First-principles data

| Compound | Space group | Case | Method | Remark | Result | observed |
|---|---|---|---|---|---|---|
| YMoN3 | C2/c | - | Boltzmann equation in r2SCAN | - | fractional contribution of intermode tunnelling to κph at T = 300 K from the phonon Boltzmann equation in r2SCAN 6.00 %; r2SCAN Boltzmann-transport lattice thermal conductivity anisotropy (highest/lowest direction) at 300 K 2.04; 300 K lattice thermal conductivity (LTC) in the lowest-κ direction from r2SCAN Boltzmann transport calculations 4.23 W m⁻¹ K⁻¹; r2SCAN BTE mode-averaged phonon linewidth normalized by frequency at 300 K 1.90 %; average lattice thermal conductivity at 300 K from the Boltzmann transport equation with r2SCAN 6.03 W m⁻¹ K⁻¹; r²SCAN κl,avg at T = 300 K and grain size d = 20 nm 2.77 W m⁻¹ K⁻¹ | - |
| Ti2Ge3Si | Amm2 | spin-orbit: if heavy | isotropic Eliashberg theory in r2SCAN | - | superconducting critical temperature Tc (isotropic Migdal–Eliashberg, r2SCAN, with any spin–orbit coupling correction) 0.0 K | - |
| Cu2InS3 | Fdd2 | (010) slab | DFT-r2SCAN | - | surface energy per unit area 0.54 J m⁻² | - |
| CuZn3GaS5 | P1 | - | DFT-HSE06 | - | calculated band gap 2.70 eV | - |
| AgMg2AlTe4 | I-42m | (102) slab | r2SCAN+rVV10 | - | ionization energy 5.63 eV | - |
| Sc3VO6 | R-3 | - | r2SCAN+U | - | mass density 4.07 g cm⁻³; ΔE vs. competing phases 3 meV atom⁻¹ | - |
| CuGa3As2Te2 | P-4m2 | - | DFT-r2SCAN | - | κL along a at 300 K (BTE, r2SCAN) 15.29 W m⁻¹ K⁻¹; b-axis lattice thermal conductivity at 300 K from the Boltzmann transport equation with r2SCAN 15.29 W m⁻¹ K⁻¹; κph ∥ c (300 K, BTE, r2SCAN) 9.42 W m⁻¹ K⁻¹; phonon mean free path at which the normalized cumulative κL reaches 0.5 (BTE with r2SCAN, T = 300 K) 98.0 nm; isotropic average of the lattice thermal conductivity tensor at 300 K without isotopic disorder (phonon Boltzmann equation, r2SCAN meta-GGA) 13.69 W m⁻¹ K⁻¹; four-phonon scattering fraction for heat-carrying modes at 300 K from the Boltzmann transport equation with r2SCAN 11.8 % | - |
| sulvanite-type Cu3TaS4 | - | - | DFT-r2SCAN | - | magnetic moment per atom 0.00 Bohr magnetons per atom | - |
| Ba2In2Bi3 | Cmcm | - | DFT-r2SCAN | - | heat of formation -0.65 eV atom⁻¹ | - |
| NdScSb | I4/mmm | - | DFT-r2SCAN | 4f moments left out | largest site-resolved magnetic moment 0.53 μ_B; net magnetization 0.00 T; unsigned degree of spin polarisation at EF 0.00 %; energy of the lowest non-ferromagnetic order relative to the ferromagnetic state -9 meV per magnetic atom | - |
| Ni2Ir | Cmcm | - | DFT-r2SCAN | - | mean atomic volume 11.9 Å3/atom | - |
| NbAs | I41md | (001) slab | r2SCAN+rVV10 | - | surface energy per unit area 2.39 J m⁻² | - |
| Mn4Co3Ni3Si2 | P-6m2 | - | DFT-r2SCAN | - | heat of formation -0.35 eV atom⁻¹ | - |
| Ag2MgSiS4 | I-42m | - | DFT-r2SCAN | - | mass density 3.80 g cm⁻³; ΔE vs. competing phases 29 meV atom⁻¹; cohesive energy (E_coh) 3.75 eV atom⁻¹ | - |
| Tl3AsSe3 | R3m | - | r2SCAN+rVV10 | - | mean atomic volume 28.8 Å3/atom | volume 28.50 Å³/atom (diffraction) |
| ordered GeTe0.5S0.5 | P21/m | - | DFT-HSE06 | - | electronic part of the relative permittivity (εel) 21.23; lowest zone-center optical phonon frequency 42 cm^-1; highest phonon frequency at Γ with the non-analytical term correction 310 cm^-1 | - |
| Al2SnTe | I-42d | - | DFT-r2SCAN | - | EPC constant λ at a p-type doping level of 0.1 holes/atom (r2SCAN) 0.93; Allen–Dynes log-average phonon frequency (0.1 holes/atom, r2SCAN) 8.3 meV; anisotropic Tc at a doping of 0.1 holes per atom (r2SCAN) 5.5 K; r2SCAN Tc for p-type doping of 0.1 holes per atom 5.4 K | - |
| CuZn2GaS4 | I-4 | - | DFT-r2SCAN | - | r2SCAN-calculated ε_inf 6.26 | - |
| Ta3P | P42/n | - | DFT-r2SCAN | - | heat of formation -0.67 eV atom⁻¹ | - |
| ZnTi6N4 | Cmcm | - | DFT-r2SCAN | - | modulus of elasticity in shear 128 GPa; E 320 GPa | - |
| AcN | P63mc | - | DFT-r2SCAN | - | κL along a at 300 K (BTE, r2SCAN) 23.77 W m⁻¹ K⁻¹; b-axis lattice thermal conductivity at 300 K from the Boltzmann transport equation with r2SCAN 23.77 W m⁻¹ K⁻¹; κph ∥ c (300 K, BTE, r2SCAN) 31.66 W m⁻¹ K⁻¹; phonon mean free path at which the normalized cumulative κL reaches 0.5 (BTE with r2SCAN, T = 300 K) 62.0 nm; isotropic average of the lattice thermal conductivity tensor at 300 K without isotopic disorder (phonon Boltzmann equation, r2SCAN meta-GGA) 26.42 W m⁻¹ K⁻¹; four-phonon scattering fraction for heat-carrying modes at 300 K from the Boltzmann transport equation with r2SCAN 5.3 % | - |
| LaMn2Si2 | I4/mmm | - | DFT-r2SCAN | - | magnetic moment per atom 0.00 Bohr magnetons per atom | net moment 0.688 μB/atom (give or take 0.08, the ferromagnetic component of a canted order, at 3 K, by neutron diffraction, on a powder) |
| cubic K2LiAlF6 | - | - | G0W0 from r2SCAN | - | calculated Eg^dir (G0W0, no excitonic effects) 13.15 eV | - |
| L13 Pt3Cu | - | - | DFT-r2SCAN | - | mass density 18.62 g cm⁻³; ΔE vs. competing phases -19 meV atom⁻¹; cohesive energy (E_coh) 5.38 eV atom⁻¹; DOS at the Fermi level 0.73 per eV per atom | - |
| HfZr4C4 | P-1 | - | DFT-r2SCAN | - | magnetic moment per atom 0.00 Bohr magnetons per atom | - |
| MgGa2S4 | I-4 | - | DFT-HSE06 | - | calculated Eg (direct) 3.97 eV | - |
| defect chalcopyrite CdIn2Te4 | - | - | r2SCAN's bands fitted to HSE06's (with spin-orbit coupling) | - | HSE06+SOC band gap of the bands used 1.44 eV | - |
| ordered CdTe0.5Se0.5 | P-4m2 | - | DD-r2SCANH with spin-orbit coupling | - | lowest direct band-to-band transition energy minus band gap in DD-r2SCANH 0.00 eV | - |
| NbCoSi | Pnma | - | DFT-r2SCAN | - | magnetic moment per atom 0.00 Bohr magnetons per atom | - |
| BaHgS2 | Pmc21 | temperature: 50 | DFT-r2SCAN | - | phonon thermal conductivity κph in the direction where it is highest, from the Boltzmann equation with r2SCAN at 50 K 11.11 W m⁻¹ K⁻¹; isotropic average of the lattice thermal conductivity tensor at 50 K without isotopic disorder (phonon Boltzmann equation, r2SCAN meta-GGA) 8.49 W m⁻¹ K⁻¹; four-phonon scattering fraction for heat-carrying modes at 50 K from the Boltzmann transport equation with r2SCAN 2.7 %; phonon mean free path at which the normalized cumulative κL reaches 0.5 (BTE with r2SCAN, T = 50 K) 233.1 nm; κL along a at 50 K (BTE, r2SCAN) 11.11 W m⁻¹ K⁻¹; b-axis lattice thermal conductivity at 50 K from the Boltzmann transport equation with r2SCAN 5.59 W m⁻¹ K⁻¹ | - |
| Y3C5 | P4/mmm | - | DFT-r2SCAN | - | mean atomic volume 15.0 Å3/atom | - |
| orthorhombic Co2Si | - | - | r2SCAN+rVV10 | - | average interband ε2 from 800 to 2500 nm 41.0; mean absorption cross section per unit volume of a small sphere in water at wavelengths from 700 to 1350 nm 4.7 μm² per μm³; mean absorption cross section per unit volume of a small sphere in water at wavelengths from 400 to 700 nm 16.7 μm² per μm³ | - |